Calculations on In4NP3 (R3m) with DFT (PBE) yield a formation enthalpy of 0.0 eV/atom.
Calculations on Zn2Al2O5 (P63/mmc) (at 4 GPa) with DFT (PBEsol) yield a me* of 0.31 m0.
Calculations on MoZrNb₂Ta₂N₆ (P6̄, no. 174) (with the lattice vectors of Ta₂Nb₂VMoN₆) with DFT (r2SCAN) yield an average nearest-neighbour interatomic distance of 2.053 angstrom and a mean distance d_avg of the 6 nearest atoms from the Zr site of 2.180 angstrom.
When Cu2Mg (Fd-3m) is measured, the band gap is 0 eV (a metal, no gap). Calculations on Cu₂Mg (Fd3̄m, no. 227) with rVV10 yield a calculated electronic band gap of 0.0 eV.
Calculations on Ga5PAs3Sb (Cm) with DFT (PBEsol) yield a me* of 0.03 m0.
With DFT (PBE), we obtain for EuCo2Si2 (I4/mmm) (-3% biaxial strain in the (001) plane) (remark: doubtful) a DOS near EF (about ±0.2 eV) of 0.923 states/eV per atom and a DOS spin polarization near EF of 50.71 %.
With DFT (PBEsol), we obtain for Sc5InN6 (C2/m) (-0.5% biaxial strain in the (100) plane) a cell parameter a of 10.54 angstrom, a lattice parameter b of 3.171 angstrom, a cell parameter along the c axis of 8.958 angstrom, a density of 5.193 g cm⁻³, an average nearest-neighbour interatomic distance of 2.207 angstrom and a min. Sc–1NN distance of 2.178 angstrom.
With DFT (PBEsol), we obtain for IrMoTi₂ (Fm3̄m, no. 225) (with the lattice vectors of Ti₂MoAl) an average nearest-neighbour interatomic distance of 2.722 angstrom and a mean distance d_avg of the 8 nearest atoms from the Ir site of 2.722 angstrom.